First-principles data

We ran HSE on YP [F-43m] and found that its formation energy is -1.3 eV per atom. In the lab, YP (NaCl type, Fm-3m) shows a formation enthalpy of -73.7 kcal/mol.

When HgCrF$_5$ [#15] is calculated with r2SCAN+U, the formation energy is -2.4 eV per atom.

We ran GGA-PBE on ScF$_3$ [#227] and found that its formation energy is -3.9 eV per atom. In experiments on ScF3 (Pm-3m), the formation enthalpy is -1612 kJ/mol.

We ran HSE on wurtzite BeO and found that its formation energy is -2.9 eV per atom. Experimentally, BeO (P63mc) has a formation enthalpy of -611 kJ/mol (298 K).

We ran r²SCAN on RbMg2Zn2As3 [R-3m] and found that its formation energy is -0.6 eV per atom.

We ran r²SCAN on NiFe$_2$CrO$_6$ [#146] and found that its formation energy is -1.7 eV per atom.

We ran r²SCAN on K$_2$AgPtO$_4$ [#65] and found that its formation energy is -1.0 eV per atom.

When La2Mg3Os [P4/mmm] is calculated with r²SCAN, the formation energy is -0.1 eV per atom.

We ran r2SCAN+rVV10 on Ba$_3$Zr$_2$S$_7$ [#63] and found that its formation energy is -2.2 eV per atom.

We ran r2SCANh on In$_2$HfWO$_8$ [#3] and found that its formation energy is -2.5 eV per atom.

When YCoBH [#129] is calculated with GGA-PBE, the formation energy is -0.6 eV per atom.

When Gd$_3$C$_2$F [#164] is calculated with r²SCAN, the formation energy is -1.3 eV per atom.

When Li$_2$CoSiO$_4$ [#1] is calculated with r2SCAN+U, the formation energy is -2.4 eV per atom.

We ran GGA-PBE on YCoGa$_5$ [#123] and found that its formation energy is -0.5 eV per atom.

When Ta$_2$Mo$_3$B$_4$ [#187] is calculated with GGA-PBE, the formation energy is -0.6 eV per atom.

When Fe$_2$Co$_5$Al [#139] is calculated with r²SCAN, the formation energy is -0.2 eV per atom.

When LiSrAlF$_6$ [#182] is calculated with r²SCAN, the formation energy is -3.9 eV per atom.

We ran r²SCAN on TaFeGe [#62] and found that its formation energy is -0.3 eV per atom.

When ThGa2 [P6/mmm] is calculated with r²SCAN, the formation energy is -0.7 eV per atom. Measurements on ThGa2 (I41/amd) find a formation enthalpy of -165.3 kJ/mol (298.15 K, high-temperature gallium solution calorimetry).

When KPdF$_3$ [#62] is calculated with r²SCAN, the formation energy is -2.1 eV per atom.

We ran HSE on KBeH3 [C2/m] and found that its formation energy is -0.3 eV per atom.

We ran GGA-PBE on BiBr$_3$ [#12] and found that its formation energy is -0.8 eV per atom. When BiBr3 (P21/c) is measured, the formation enthalpy is -276 kJ/mol (298 K).

We ran r2SCAN+rVV10 on NbO$_2$Cl [#79] (NM calculation) and found that its formation energy is -2.4 eV per atom.

We ran GGA-PBE on Nb2PSe2 [R-3m] and found that its formation energy is -0.8 eV per atom.